DFT results

Task: estimate the HSE06 result for Ag2CuAl in P4mm, tetragonal (remark: without LO-TO splitting).
Answer: ω_max(Γ) 248 cm-1

Experiment gives BaPdGe3 (I4mm) a = 4.551 Å (single crystal, single-crystal X-ray diffraction).
Q: What does r2SCAN give for BaPdGe3 in I4mm, tetragonal?
A: The unit-cell parameter a is 4.589 Å, the lattice parameter c is 10.36 Å, the crystallographic density D_x is 7.029 g/cc, the nearest-neighbor distance averaged over all atoms is 2.733 Å, the shortest Ge–neighbor distance in the first coordination shell is 2.544 Å and the longest Ge bond length in the first coordination shell is 2.725 Å.

Task: estimate the PET-OMAD-S (machine-learned potential) result for In2Al2As3Sb in Amm2, orthorhombic.
Answer: compression modulus 55 GPa

Q: What does HSE06 give for InVO4 in F-43m?
A: The lowest ω_opt(Γ) (< 0 if imaginary) is -47.30 cm-1.

Task: estimate the LDA result for ScRhCuSi in F-43m, cubic.
Answer: N(E) within ~0.2 eV of E_F 0.523 states/eV per atom and average v_F 4.337 10⁵ m/s

Q: What does LDA give for SnCO2Cl in C2/m, monoclinic (remark: doubtful)?
A: The m_e* is 4.27 m0.

Q: What does PBEsol give for MgCd3S3Se in P3m1, trigonal (pressure: 3 GPa)?
A: The computed electronic band gap is 1.07 eV.

Task: estimate the PBEsol result for indium(I) tetrafluoroborate in I-42m, tetragonal.
Answer: hole effective mass (harmonic mean over directions) 3.100 m0, G_H 2.91 GPa, VRH Young's modulus 8.28 GPa, elastic tensor component C11 20.41 GPa and elastic tensor component C12 19.17 GPa

Task: estimate the HSEsol result for InGaAl2P4 in Amm2, orthorhombic ((001)-plane biaxial strain: +0.5%).
Answer: computed electronic band gap 2.09 eV

Task: estimate the r²SCAN-L result for Li2SrSnTe2Se2 in Fmm2, orthorhombic.
Answer: volume per atom 28.9 Å³/atom

Task: estimate the PBEsol result for Sr2TiPbO6 in C2/m.
Answer: lowest ω_opt(Γ) (< 0 if imaginary) 77.12 cm-1, mean high-frequency relative permittivity 5.872 and static refractive index n(0) averaged over directions 2.423

As measured, SiC (P3m1) at ambient pressure has a volume of 10.34 Å³/atom (diffraction).
Task: estimate the PBEsol result for 10H-SiC in P3m1 (at 4 GPa).
Answer: volume per atom 10.2 Å³/atom

Task: estimate the PBEsol+DMFT result for ZrTi3C4 in I4/mmm, tetragonal.
Answer: maximum dynamically screened moment of a d shell in the paramagnetic state 0.039 μB, largest unscreened (instantaneous) d-shell local moment 1.482 μB and quasiparticle mass enhancement factor m*/m_b 1.033

Task: estimate the optB88-vdW result for Hf4Ti4BiAsSb2 in Amm2, orthorhombic.
Answer: ΔH_f -0.43 eV atom⁻¹

Q: What does PBEsol give for Ba2Sb2O5 in P21/c, monoclinic?
A: The compression modulus is 60 GPa.

Task: estimate the r2SCAN result for Cu3PS4 in Pmn21 (-1.6% biaxial strain in the (001) plane).
Answer: E_strain 4.828 meV per atom and average in-plane stress (tensile positive) -2.866 GPa